DFT results

hexagonal WRe₂N(0001) [P-6m2, No. 187]; r2SCAN meta-GGA; surface energy: 1.63 J/m2
trigonal BiSbB₃N₃ [P3, No. 143]; rev-vdW-DF2; magnetic moment: 0.00 μB/atom
FeNb11O12 [I4/mmm]; r²SCAN+U; largest atomic moment: 3.21 μB; magnetisation: 0.00 T; size of the spin polarisation at Fermi level: 0.00 %; lead of parallel spins over the best other order: -34 meV per magnetic atom
monoclinic TlNbS₃ [P2₁/c, No. 14]; r²SCAN+rVV10; volume: 22.9 Å³/atom
trigonal GaPHI [P3m1, No. 156]; r²SCAN+rVV10 with independent particles and HSE06's gap, where absorption reaches 1 per μm (remark: 1.35 eV above the gap); photon energy at which absorption reaches 1 per μm: 2.71 eV
Ti4SiC3 [P63/mmc], (10-10) surface; r2SCAN meta-GGA; work function: 4.00 eV
AlRhO3 [R3m]; r²SCAN, at 300 K with vibrations; volume at 300 K with vibrations by r2SCAN: 9.92 Å³ per atom
monoclinic Al₂VO₅ [C2/c, No. 15]; r2SCAN meta-GGA; largest atomic moment: 0.78 μB; magnetisation: 0.00 T; lead of parallel spins over the best other order: -3 meV per magnetic atom
tetragonal SrHg₂Bi₂ [I4₁/amd, No. 141], temperature: 300; Boltzmann equation in PET-MAD, on a structure that the potential relaxed and DFT didn't; mean lattice thermal conductivity at 300 K by the Boltzmann equation in a learned potential: 0.65 W/(m K); lattice thermal conductivity in its best direction at 300 K by the Boltzmann equation in a learned potential: 0.83 W/(m K); lattice thermal conductivity in its worst direction at 300 K by the Boltzmann equation in a learned potential: 0.29 W/(m K); ratio of the best direction's lattice thermal conductivity to the worst's at 300 K by the Boltzmann equation in a learned potential: 2.86; mean lattice thermal conductivity with one isotope of each element at 300 K by the Boltzmann equation in a learned potential: 0.65 W/(m K); mean width of the phonons, as a share of their frequency, at 300 K by the Boltzmann equation in a learned potential: 5.47 %
tetragonal Ag₂Be₁₇S₁₈(101) [P-4m2, No. 115]; r2SCAN meta-GGA; surface energy: 0.71 J/m2
HfTa2Nb5 [R3m]; r²SCAN with the coupling to phonons; Sommerfeld coefficient γ in r2SCAN: 48.47 mJ/(mol K²)
monoclinic lithium metavanadate [P2₁, No. 4]; DD-RSH-CAM; theoretical band gap: 5.61 eV [experiment: LiVO3 (C2/c): band gap = 3.1 eV (powder, 295 K, diffuse reflectance)]
orthorhombic Bi₂GeO₅ [Cmc2₁, No. 36]; DFT (PBEsol); Fröhlich coupling α of the electrons: 1.92; binding of the electrons' large polaron: 89.7 meV; mass of the electrons' large polaron: 0.680 mₑ; Fröhlich coupling α of the holes: 4.34; binding of the holes' large polaron: 212.6 meV; electronic permittivity behind the polarons: 5.43
ZrVO3 [R3c]; r²SCAN+U with independent particles and r²SCAN+U's gap; spread of the onset of absorption between polarisations: 0.00 eV; electronic permittivity by independent particles: 5.79; absorption coefficient at 589 nm: 0.00 per μm; limiting solar efficiency of a film 30 nm thick: 11.7 %
triclinic As₂Cl₅ [P-1, No. 2]; the Bethe-Salpeter equation (on r²SCAN's bands); binding energy of the lowest singlet exciton by the Bethe-Salpeter equation: 1.742 eV; separation of the lowest singlet from the first that isn't dark: 451 meV; height of the lowest singlet exciton above the lowest triplet: 1407.3 meV
tetragonal zinc germanium nitride [I-42d, No. 122], temperature: 300; Boltzmann equation in PET-MAD, on a structure that the potential relaxed and DFT didn't; share of the lattice thermal conductivity that is tunnelling between modes at 300 K by the Boltzmann equation in a learned potential: 1.00 %; share of the heat-carrying phonons' scattering that is by four-phonon collisions at 300 K by the Boltzmann equation in a learned potential: 3.0 %; free path beyond which half of the heat is carried at 300 K by the Boltzmann equation in a learned potential: 302.4 nm; lattice thermal conductivity along a at 300 K by the Boltzmann equation in a learned potential: 62.86 W/(m K); lattice thermal conductivity along b at 300 K by the Boltzmann equation in a learned potential: 62.86 W/(m K); lattice thermal conductivity along c at 300 K by the Boltzmann equation in a learned potential: 67.79 W/(m K)
Ba2AuBi [Fm-3m], temperature: 300, bands: hse06, carriers: holes, doping: 19; perturbation theory (r²SCAN); electronic permittivity, as AMSET was given it: 17.4
tetragonal TiTaOs₄AlSi [P4/mmm, No. 123], temperature: 300; HSE06 hybrid DFT; lattice thermal conductivity along c at 300 K by the Boltzmann equation in HSE06: 20.05 W/(m K)
trigonal Ba₁₀Ru₆O₃₁ [P31m, No. 157]; r2SCAN meta-GGA; shear modulus: 23 GPa; Young's modulus: 61 GPa
cubic RbRu(CN)₃ [Fm-3m, No. 225]; r²SCAN+rVV10; formation energy: -0.20 eV/atom
rhombohedral BaZrCl₆ [R-3, No. 148]; r²SCAN+rVV10; formation energy: -2.46 eV/atom
monoclinic Cd₂In₆Sn₂AsP₉ [C2, No. 5]; r²SCAN+rVV10; lattice thermal conductivity along a at 300 K by the Boltzmann equation in r2SCAN: 14.66 W/(m K); lattice thermal conductivity along b at 300 K by the Boltzmann equation in r2SCAN: 17.35 W/(m K); lattice thermal conductivity along c at 300 K by the Boltzmann equation in r2SCAN: 18.20 W/(m K); free path beyond which half of the heat is carried at 300 K by the Boltzmann equation in r2SCAN: 300.0 nm; mean lattice thermal conductivity with one isotope of each element at 300 K by the Boltzmann equation in r2SCAN: 17.14 W/(m K); share of the heat-carrying phonons' scattering that is by four-phonon collisions at 300 K by the Boltzmann equation in r2SCAN: 18.9 %
A15 Ta₃Sn; r²SCAN+rVV10; density: 14.96 g/cm³; energy above competing phases: -6 meV/atom; cohesive energy: 7.15 eV/atom; states at Fermi level: 1.22 per eV per atom
cubic Cu₁₂OTe₈ [F-43m, No. 216]; r2SCAN meta-GGA; theoretical band gap: 0.00 eV
tetragonal CoNiBe₂ [P4/mmm, No. 123]; r2SCAN meta-GGA; phonon-limited resistivity at 300 K along the best direction in r2SCAN, with any correction for spin-orbit coupling: 4.51 μΩ cm
orthorhombic hafnium monoboride [Cmcm, No. 63]; r2SCAN meta-GGA; magnetic moment: 0.00 μB/atom
perovskite lanthanum scandate; r2SCAN meta-GGA; electronic permittivity by r2SCAN: 4.63
monoclinic Li₃ScAt₆ [C2/m, No. 12], wavelength: 193; HSE06 hybrid DFT; refractive index at 193 nm on HSE06's bands: 2.40; birefringence at 193 nm on HSE06's bands: 0.132
monoclinic Ge₃SeS₂ [P2₁/m, No. 11]; r²SCAN with spin-orbit coupling; inversion energy by r2SCAN (negative if inverted): -0.01 eV
tetragonal NaCuIn₂Te₄ [I-42m, No. 121]; r2SCAN meta-GGA; density: 5.06 g/cm³; energy above competing phases: 40 meV/atom; cohesive energy: 2.88 eV/atom
trigonal Zn₃HfTi₂N₆(01-12) [P3m1, No. 156]; DFT (PBEsol); surface energy: 1.46 J/m2
Si3As4O12 [C2], gap: HSE06; the Bethe-Salpeter equation (on r²SCAN's bands); binding energy of the lowest singlet exciton by the Bethe-Salpeter equation: 1.169 eV; height of the first bright exciton above the lowest singlet: 0.000 meV; separation of the lowest singlet from the first that isn't dark: 0.000 meV; total oscillator strength of the first bright exciton: 1.75 per nm³; best-polarised oscillator strength of the first bright exciton: 5.3 per nm³; height of the lowest singlet exciton above the lowest triplet: 614.7 meV